Simulation summary

[r2SCAN meta-GGA] Mg2SeS in P3m1: formation energy = -1.55 eV/atom
[r2SCAN+rVV10] Bi2Sb2Se3Te3 in R3m, No. 160: formation energy = -0.29 eV/atom
[r2SCAN meta-GGA] PtIn8O8 in Fm-3m: formation energy = -1.57 eV/atom
[r2SCAN meta-GGA] Cu2O7PV in Cm, No. 8: formation energy = -1.84 eV/atom
[r2SCAN+rVV10] Au2BaGeSe4 in I222, No. 23: formation energy = -0.77 eV/atom
[r2SCAN+rVV10] BeTe2Zn in P-4m2, No. 115: formation energy = -0.48 eV/atom
[r2SCAN meta-GGA] antifluorite Na2S: formation energy = -1.27 eV/atom; vs expt.: formation enthalpy = -364.8 kJ/mol (298 K)
[r2SCAN meta-GGA] CuF5Sr in C2/c, No. 15: formation energy = -2.75 eV/atom
[r2SCAN+U] cubic MoNiO6Sr2: formation energy = -2.49 eV/atom; vs expt.: MoNiO6Sr2 (I4/m): formation enthalpy = -2418 kJ/mol (powder, 298.15 K, drop solution calorimetry)
[r2SCAN meta-GGA] Cu2SSe3SiZn in Cm, No. 8: formation energy = -0.53 eV/atom
[r2SCAN+rVV10] Cl5Cs2Dy in Pnma, No. 62: formation energy = -2.61 eV/atom
[r2SCAN meta-GGA] F7SnTa in P2_1/m, No. 11: formation energy = -3.15 eV/atom
[r2SCAN meta-GGA] Mg3Nb2O8 in Cmce, No. 64: formation energy = -2.95 eV/atom
[r2SCAN meta-GGA] HgMg3S4 in P-43m, No. 215: formation energy = -1.28 eV/atom
[r2SCAN meta-GGA] marcasite-type NaO2: formation energy = -0.86 eV/atom; vs expt.: NaO2 (Fm-3m): formation enthalpy = -260.2 kJ/mol (298 K)
[r2SCAN meta-GGA] HgMgS2 in Pmc2_1, No. 26: formation energy = -0.92 eV/atom
[r2SCAN+U] CaFe2O24P6Sb2 in R-3, No. 148: formation energy = -2.32 eV/atom
[r2SCAN meta-GGA] In2MgS4 in Fd-3m, No. 227: formation energy = -1.05 eV/atom
[r2SCAN meta-GGA] CsDyMo2O8 in P2/c, No. 13: formation energy = -2.66 eV/atom
[r2SCAN meta-GGA] LaO9Ta3 in P2_1/m, No. 11: formation energy = -3.31 eV/atom
[r2SCAN meta-GGA] BaO6RhTe in P312, No. 149: formation energy = -1.61 eV/atom
[r2SCAN+U+rVV10] CdI2-type I2V: formation energy = -0.77 eV/atom; vs expt.: formation enthalpy = -63 kcal/mol, or -0.911 eV/atom (CdI2 type, 298 K)
[r2SCAN meta-GGA] Fe2Sc2Zr3 in C2/m, No. 12: formation energy = 0.01 eV/atom
[r2SCAN+rVV10] KNdTe2 in R-3m, No. 166: formation energy = -1.68 eV/atom
[r2SCAN+rVV10] Sn4S5 in I4/m: formation energy = -0.42 eV/atom
[r2SCAN+rVV10] CuF2O6S2 in P-1, No. 2: formation energy = -1.48 eV/atom
[r2SCAN meta-GGA] HgP2 in Pna2_1, No. 33: formation energy = -0.01 eV/atom
[r2SCAN meta-GGA] YbRh3B2 in P6/mmm: formation energy = -0.72 eV/atom
[r2SCAN+U] Ba3Cr2O8 in C2, No. 5: formation energy = -2.69 eV/atom
[r2SCAN meta-GGA] Ba2O7V2 in P-1, No. 2: formation energy = -3.00 eV/atom
[r2SCAN meta-GGA] AgYb in Pm-3m, No. 221: formation energy = -0.34 eV/atom
[r2SCAN meta-GGA] PdRhO2 in R-3m: formation energy = -0.74 eV/atom